- ZnSiN2 in P3m1, +2.4% biaxial strain in the (0001) plane: DFT-PBE (remark: without LO-TO splitting) highest zone-center phonon frequency 960 cm⁻¹
- Mg₃ZnO₄ in Pm-3m: MACE-MPA-0+D3(BJ) (machine-learned potential) volume 9.5 Å³ per atom
- Ti₂InC MAX phase: PW91 density of states within about 0.2 eV of the Fermi level 0.325 states/eV per atom
- baddeleyite-type hafnia, +1% biaxial strain in the (001) plane: DFT-PBE (remark: doubtful) energy relative to the unstrained cell 2.725 meV/atom
- Ti₂Ni₂GeSi₃ in Pm, -2% uniaxial strain along [100]: MACE-MPA-0 (machine-learned potential) energy relative to the unstrained cell 2.089 meV/atom, uniaxial stress, positive in tension -2.346 GPa
- HgSiNAs in P3m1: PET-OMAD-S (machine-learned potential) formation energy 0.14 eV per atom
- GeZrO4 in P-4m2: DFT-PBE lowest optical phonon at the zone centre (negative if imaginary) 60.37 cm⁻¹
- Ti₃SnSe₈, atomically thin sheet: HSEsol (remark: doubtful: the run may have ended in a false, metastable or unconverged electronic or spin state) computed smallest direct gap 0.204 eV
- Sr₂TiSnO₆ in P4/mmm, +2.25% shear strain between [001] and [100]: PET-OMAD-S+D3(BJ) (machine-learned potential) energy relative to the unstrained cell 1.874 meV/atom, shear stress 2.163 GPa
- YSc₂InN₄ in I-4m2, +1.6% uniaxial strain along [110]: DFT-PBEsol lattice constant a 4.660 Å, lattice constant c 9.199 Å, density 5.814 g/cm³, mean distance to the nearest neighbour 2.239 Å, shortest distance from Y to its first shell of neighbours 2.332 Å, longest distance from Y to its first shell of neighbours 2.379 Å
- W₂SeTe₃, atomically thin sheet, +3% uniaxial strain in its plane, at right angles to a shortest lattice vector: PET-OMat-S (machine-learned potential) energy relative to the unstrained cell 7.696 meV/atom, uniaxial stress, positive in tension 2.295 N/m
- Sc7InN8 in P2/m, at 3 GPa: PET-OMat-S (machine-learned potential) volume 11.5 Å³ per atom
- Ga₆TeSe₂S₃, atomically thin sheet: HSE06@PBE (remark: doubtful) electron affinity 3.83 eV
- beta-K2SO4-type barium orthosilicate: DFT-r2SCAN formation energy -3.26 eV per atom [experiment: formation enthalpy = -2287.8 kJ/mol (298 K)]
- AuCuSn₂ in P-3m1: DFT (LDA) density of states within about 0.2 eV of the Fermi level 0.324 states/eV per atom, mean Fermi velocity 11.29 10⁵ m/s
- Sr2Sn2Se3Te3 in Cm: MACE-MPA-0 (machine-learned potential) (remark: doubtful: it relaxed to a cell whose proportions differ from the given one's by over 8%) volume 33.5 Å³ per atom
- InAl₂N₃ in P6₃mc, +2.25% shear strain between [1-100] and [0001]: DFT-PBEsol energy relative to the unstrained cell 1.354 meV/atom, shear stress 1.595 GPa
- In₇P₆As in R3m, -0.8% biaxial strain in the (0001) plane: DFT-PBEsol strain normal to the (0001) plane 0.492 %
- ilmenite-type MnNiO3 in R-3, -0.8% biaxial strain in the (11-20) plane: DFT-PBEsol computed band gap 0.69 eV [experiment: MnNiO3 (rhombohedral, R-3): band gap = 2.2 eV (nanostructure, UV-visible absorption)]
- BaFe₂HfO₆ in P4/mmm: DFT-PBEsol formation energy -2.07 eV per atom
- Pb₂SnZrO₆ in P4/mmm: DFT-HSE06 computed smallest direct gap 3.620 eV
- ZnCd₂WN₄ in Pc, -1.5% biaxial strain in the (001) plane: DFT-PBEsol computed band gap 1.51 eV
- NbRhCoAg in Pmmm: PET-MAD-S 1.6 (machine-learned potential) volume 14.4 Å³ per atom
- Ta₂Nb₂AsP₃ in C2, -3% uniaxial strain along [010], other dimensions held: DFT-PBEsol energy relative to the unstrained cell 14.11 meV/atom, uniaxial stress, positive in tension -9.256 GPa